Calculated properties

With r2SCAN, we obtain for SnPbGe2 (space group Pm) a density of 6.494 g/cc, an average nearest-neighbour interatomic distance of 2.619 Å, an a of 7.226 Å, a unit-cell parameter b of 4.321 Å, a c-axis length of 7.719 Å and a lattice angle β of the conventional cell of 90.12 degrees. In the lab, Al0.5In0.5N (alloy, wurtzite, P63mc) shows an optical gap of 2.56 eV (film, sputtered on sapphire, degenerate n-type 10^20-10^21 cm-3, Burstein-Moss shifted). Calculations on AlInN2 (space group P3m1, trigonal) with HSE06@PBE yield a calculated Eg of 1.92 eV. With PBEsol, we obtain for a neutral S-site vacancy (site 1 of 2) in Li3BS3 (space group Pnma, orthorhombic) (28-atom cell, from the pure elements) a formation energy E_f of 3.88 eV. With r2SCAN, we obtain for a (11-20)-oriented surface of Al2AgNi (space group R3m, rhombohedral) (4.3 Å film) (remark: doubtful: it includes the strain energy of another functional's geometry) a surface energy γ of 1.30 J m⁻². With revPBE, we obtain for a (1 0 0)-oriented surface of monoclinic GaAlO3 (5.2 Å film) a conduction band minimum below the vacuum level of 4.32 eV. As measured, bulk ZnCdSe2 (alloy, F-43m) has a band gap of 2.1 eV (experimental value quoted from Adachi's 2009 compilation). With HSE06@PBE, we obtain for a (11-20)-oriented surface of ZnCdSe2 (space group R3m, rhombohedral) (6.3 Å film) a calculated Eg of 2.45 eV. When Zn2MgO3 (alloy, P63mc) is measured, the band gap is 3.99 eV (film, optical transmission). Calculations on substitutional Li on the Zn site (site 1 of 4) in Zn2MgO3 (space group Cm, monoclinic) (1 in 12) with PBEsol yield a calculated largest Eg near the Fermi energy of 1.789 eV and a calculated electronic gap between occupied and empty levels of 0.000 eV. Calculations on P substituting for S in WMoSTe3 (space group P3m1) (1 in 4) with rev-vdW-DF2 yield a substitutional energy of 1.22 eV. With rev-vdW-DF2, we obtain for a 2D form of GeSb2Se4 (space group R3m, rhombohedral) (2 layers) (remark: doubtful) an E_vac − EF of 4.69 eV. With PBEsol, we obtain for a (1 1 0)-oriented surface of Ga3Co2Ir (space group P4/mmm, tetragonal) (8.3 Å film) an average nearest-neighbour interatomic distance of 2.446 Å, a slab thickness d between the centres of the outermost atoms of 6.606 Å and a closest atom–atom distance of 2.364 Å. With r2SCAN, we obtain for a neutral N-site vacancy (site 2 of 2) in delta3-MoN (32-atom cell, N-rich) a formation energy E_f of 2.28 eV. With PBEsol, we obtain for SnGeO4 (space group I41md, tetragonal) (remark: doubtful) a ⟨ε∞⟩ of 4.619 and a polarization-averaged long-wavelength refractive index of 2.149. With PBE+D3, we obtain for a (1 1 0)-oriented surface of H4NBr (space group P-43m, cubic) (11.2 Å film) an ionization energy of 5.51 eV. Calculations on a 2D form of CdI2-type MgI2 (1 layer) with PW91 yield a CBM effective mass of 0.40 m_e. With HSE06@PBE, we obtain for a film, in (110) orientation, of CdS (about 10 Å thick, with Se for the outermost S) a calculated Eg of 2.25 eV. When ZnTe (F-43m) is measured, the surface energy is 0.56 J/m² ((110) face, fracture energy, fracture experiments). Calculations on a (10-10)-oriented surface of hexagonal ZnTe (space group P63mc, hexagonal) (3.7 Å film) with MACE-MPA-0+D3(BJ) (machine-learned potential) yield a surface energy γ of 0.34 J m⁻².